DFT results

PBEsol run on Ge4S5Te2Se, free-standing 2D crystal (remark: doubtful) finished: work function = 5.20 eV
PET-MAD-S 1.6 (machine-learned potential) run on CuYS2 (I-42d, #122) finished: lowest optical phonon at the zone centre (negative if imaginary) = 46.88 cm⁻¹
r2SCAN run on PtIrSi2 (Pm, #6) finished: density of states within about 0.4 eV of the Fermi level = 0.148 states/eV per atom
PET-OMat-S (machine-learned potential) run on HfNiPb (F-43m, #216) finished: lowest optical phonon at the zone centre (negative if imaginary) = 136.5 cm⁻¹
PBEsol run on NaLaMn2O6 (P4/mmm, #123), +0.8% uniaxial strain along [110] (remark: not the ground state) finished: mean transverse strain = -0.212 %
r2SCAN+D4 run on Cd6S2Se3Te (P3m1, #156) finished: volume = 28.4 Å³/atom
vdW-DF-C09 run on BaMnCoAs2 (I-4m2) (remark: doubtful) finished: density of states within about 0.2 eV of the Fermi level = 0.747 states/eV per atom, spin polarisation near the Fermi level = -0.23 %, largest spin moment on one atom = 2.403 μB
MS2 run on NbMo (Pm-3m, #221) finished: bulk modulus = 226 GPa
SevenNet-0 (machine-learned potential) run on TaNbP2 (Imm2), -2.4% biaxial strain in the (010) plane finished: energy relative to the unstrained cell = 15.46 meV/atom, mean in-plane stress, positive in tension = -6.611 GPa
PBEsol run on NiAs-type VS (P6_3/mmc, #194) finished: formation energy = -1.06 eV/atom; vs measured: formation enthalpy -188 kJ/mol, or -0.974 eV/atom (B8, 298 K)
MACE-MPA-0 (machine-learned potential) run on IrSnO4 (Cmmm), +2% biaxial strain in the (100) plane finished: energy relative to the unstrained cell = 11.58 meV/atom, mean in-plane stress, positive in tension = 7.362 GPa
PBE run on TaSi3C4 (Cm, #8), +1.5% biaxial strain in the (100) plane, other dimensions held finished: density of states within about 0.2 eV of the Fermi level = 0.209 states/eV per atom, energy relative to the unstrained cell = 5.026 meV/atom, mean in-plane stress, positive in tension = 5.875 GPa
PBEsol run on KSbO2 (C2/c, #15) finished: mean electron effective mass = 0.65 m_e
PBEsol run on AsGa2AlP4 (P-4m2, #115) finished: density = 3.567 g/cm³, mean distance to the nearest neighbour = 2.382 Å, lattice constant a = 3.898 Å, lattice constant c = 11.19 Å, mean distance from the As site to its 4 nearest neighbours = 2.499 Å
PET-OMat-S (machine-learned potential) run on Ge7Si3 (R3m, #160) finished: volume = 22.7 Å³/atom
LAK run on Ba4Se3S (Pm-3m) finished: bulk modulus = 41 GPa
r2SCAN+rVV10 run on Ga3Al4P2As5 (Cm), -3% biaxial strain in the (010) plane, other dimensions held finished: theoretical band gap = 1.36 eV
r2SCAN run on L10 CoNi finished: net magnetic moment = 1.27 μB/atom; vs measured: CoNi (alloy, Fm-3m): saturation moment per atom 1.235 μB (magnetic induction)
CHGNet 0.3.0 (machine-learned potential) run on RuCoNi (P2_1/m, #11), +0.5% biaxial strain in the (100) plane finished: energy relative to the unstrained cell = 0.386 meV/atom, mean in-plane stress, positive in tension = 1.052 GPa
PET-MAD-S 1.6 (machine-learned potential) run on MgAgZn2 (Fm-3m, #225), at 4 GPa finished: lowest optical phonon at the zone centre (negative if imaginary) = 131.4 cm⁻¹
HSE06@PBE run on BaSrZr2O6 (Amm2) finished: theoretical band gap = 5.20 eV
PBE run on W4Ag (I4/mmm, #139) (remark: doubtful: it includes the strain energy of another functional's geometry) finished: formation energy = 0.48 eV/atom
r2SCAN+SOC run on SnWO5 (Pmc2_1, #26), -1% uniaxial strain along [001] finished: theoretical band gap = 1.64 eV
r2SCAN run on HfTi2N3 (P-3m1, #164) finished: formation energy = -1.96 eV/atom